Benchmark for low-temperature CrI3

Formation energy
- experiment: -205 kJ/mol, or -0.531 eV/atom (formation enthalpy, trigonal)
- calculated, r²SCAN+rVV10: -0.645 eV/atom
- calculated, r²SCAN+U+rVV10: -0.567 eV/atom

Net moment
- experiment: 0.775 μB (saturation moment per atom, BiI3 type)
- experiment: 0.75 μB (saturation moment per atom, SQUID magnetometry)
- calculated, HSE06+D3(BJ): 0.75 μB/atom
- calculated, optB86b-vdW: 0.75 μB/atom
- calculated, r²SCAN+rVV10: 0.75 μB/atom
- calculated, vdW-DF2: 0.75 μB/atom
- calculated, hybrid DFT (HSE06): 0.75 μB/atom
- calculated, DFT (LDA): 0.75 μB/atom
- calculated, rVV10: 0.75 μB/atom
- calculated, r²SCAN+U+rVV10: 0.75 μB/atom
- calculated, HISS: 0.75 μB/atom
- calculated, MVS: 0.75 μB/atom

Lattice constant a
- experiment: 6.867 Å (diffraction)
- calculated, rVV10: 6.938 Å

Lattice constant c
- experiment: 19.807 Å (diffraction)
- calculated, rVV10: 19.68 Å